DFT results

When the (110) surface of PdNiSi2 (Pmm2) (4.6 Å film) is calculated with DFT (LDA), the DOS within ~0.2 eV of E_F is 0.284 states/eV per atom.
We ran DFT-PBE on F substituting for O (next to 1 Zr) in Pb2ZrTiO6 (Pm) (1 in 18) and found that its unit-cell edge length a is 4.065 Å, its b is 8.091 Å, its lattice parameter c is 4.381 Å, its mean dopant–nearest-neighbour distance is 2.146 Å and its volume change per atom is 0.471 %.
When TiOBr (Pmmn) is calculated with vdW-DF-C09, the DOS within ~0.2 eV of E_F is 0.520 states/eV per atom.
When the (101̄0) face of trigonal Ag-Al compound AgAl (P3̄m1) (7.7 Å thick) is calculated with DFT-r2SCAN (remark: doubtful: it includes the strain energy of another functional's geometry), the surface energy σ is 0.71 J/m².
When chlorine on the sulfur site (Cl_S) (site 1 of 3) in trigonal NbSnS₃Se (P3m1) (dopant: Cl, 8.33%) is calculated with DFT (LDA) (remark: doubtful), the DOS within ~0.4 eV of E_F is 0.367 states/eV per atom.
We ran DFT-PBE on monoclinic tin lead magnesium selenide SnPb₂Mg₃Se₆ (C2/m) and found that its volume per atom is 25.1 Å³/atom.
We ran DFT-r2SCAN on selenium on the antimony site (Se_Sb) in tetragonal In₃As₂Sb (I4̄m2) (substitution level 1/5) (remark: doubtful) and found that its substitution energy E_sub is -0.66 eV.
When the (100) face of tetragonal Ti-Ag compound TiAg (P4/nmm) (5.7 Å thick) is calculated with DFT-r2SCAN, the DOS within ~0.2 eV of E_F is 0.943 states/eV per atom.
When MgZnSe2 (R3m) is calculated with PBEsol+D3, the volume per atom is 24.1 Å³/atom.
When a neutral Si vacancy (site 1 of 4) in SnSi4C5 (R3m) (40-atom cell, from the pure elements) is calculated with DFT-PBEsol, the formation energy E_f is 7.40 eV.
We ran DFT (LDA) on trigonal Na₃TaSb₂O₉ (P3̄m1) and found that its volume per atom is 11.9 Å³/atom.
We ran DFT-PBEsol on trigonal cesium hafnium fluoride Cs₂HfF₆ (P3̄m1) (remark: doubtful: it includes the strain energy of another functional's geometry) and found that its formation energy from the elements is -3.43 eV/atom.
We ran HSE06@PBE on an atomically thin sheet of monoclinic Sn₄SeS₃ (Pm) (2 ML) (remark: doubtful) and found that its electron affinity is 3.29 eV.
When a neutral vacancy on the hafnium sublattice (V_Hf) in orthorhombic Ti₂HfCN₂ (Imm2) (relative to the pure elements, supercell of 30 atoms) is calculated with DFT-r2SCAN, the formation energy E_f is 4.67 eV.
When monoclinic Ga₄Al₂P₃As₃ (Cm) is calculated with MACE-MPA-0 (machine-learned potential), the formation energy from the elements is -0.44 eV/atom.
We ran DFT-PBEsol on Cs2NaLiH4O4 (Cm) and found that its average distance from Na to its 3 nearest neighbors is 2.257 Å and its average distance from Li to its 3 nearest neighbors is 1.896 Å.
When the (001) face of low cristobalite (SiO₂) (8.8 Å thick) is calculated with DFT-PBE, the calculated minimum direct band gap is 4.091 eV. Measurements on bulk SiO2 (P42/mnm) find an optical gap of 8.75 eV (single crystal, 290 K, optical absorption threshold).
When the (001) surface of β-Ga2O3 (C2/m) (22.6 Å film) is calculated with DFT-r2SCAN, the electron affinity is 5.32 eV. Measurements on Ga2O3 (C2/m) find an electron affinity of 4 eV.
We ran DFT-r2SCAN on rhombohedral Fe-Co compound Fe₃Co₂ (R3̄m) and found that its DOS within ~0.2 eV of E_F is 0.458 states/eV per atom, its near-E_F spin polarization is -41.31 % and its max. atomic spin moment m_s is 2.884 μB.
When zirconium on the hafnium site (Zr_Hf) in a sheet of HfPtSe₂Te₂ (substitution level 1/6) is calculated with DFT-PBEsol, the unit-cell edge length a is 3.782 Å, the b is 6.231 Å, the thickness t measured between outermost atomic centres is 3.664 Å, the ⟨d⟩ from the doped site to its 8 NNs is 2.885 Å and the relative variation of the area per atom is 0.043 %.
We ran DFT-PBE on the (111) face of beta-W (5.5 Å thick) and found that its workfunction is 4.35 eV. In experiments on W (Im-3m), the work function is 4.6 eV ((111) face, clean substrate before CO adsorption).
We ran rev-vdW-DF2 on hexagonal Sb₂Ge₃O₉ (P6₃/m) and found that its hole eff. mass (directional harmonic avg.) is 1.585 mₑ.
We ran LAK on HfVSi2Ge2 (F222) and found that its calculated energy band gap is 0.00 eV.
When the (101̄0) face of hexagonal LaCl₃ (13.2 Å thick) is calculated with PET-OMat-S (machine-learned potential), the surface energy σ is 0.11 J/m².
We ran DFT-r2SCAN on the (010) face of monoclinic yttrium scandium aluminum nitride Y₂Sc₃AlN₆ (C2/m) (4.9 Å thick) and found that its ionization potential (IP) is 2.85 eV.
When Y2TaNbO8 (C222) is calculated with DFT-PBE (remark: doubtful), the hole eff. mass (directional harmonic avg.) is 2.820 mₑ.
We ran PET-OMat-S (machine-learned potential) on a neutral vacancy on the germanium sublattice (V_Ge) (site 4 of 5) in triclinic Ge₅Si₇ (P1) (Ge-rich case, periodic cell with 24 atoms) and found that its formation energy E_f is 2.62 eV.
When the (112̄0) face of CuPt-ordered Ga₂PAs (R3m) (6.0 Å thick) is calculated with PBE+D3(BJ)+SOC, the ionization potential (IP) is 5.21 eV.
We ran r²SCAN+rVV10 on rhombohedral Ir-Ni compound IrNi₃ (R3̄m) and found that its DOS within ~0.2 eV of E_F is 1.175 states/eV per atom, its mean carrier speed at the Fermi energy is 3.193 10⁵ m/s, its near-E_F spin polarization is -61.16 % and its max. atomic spin moment m_s is 0.926 μB.
We ran SCAN on the (100) face of tetragonal Bi₂O₂S (I4/mmm) (7.6 Å thick) (remark: doubtful: it includes the strain energy of another functional's geometry) and found that its surface energy σ is 0.54 J/m².
When the (112̄0) face of rhombohedral TlBiSeTe (R3m) (8.7 Å thick) is calculated with HSE06@PBE, the calculated minimum direct band gap is 1.510 eV.
We ran PBE+D3(BJ) on a neutral native tellurium interstitial (Teᵢ) in rhombohedral BiSbSeTe₂ (R3m) (relative to the pure elements, supercell of 35 atoms) and found that its formation energy E_f is 2.17 eV.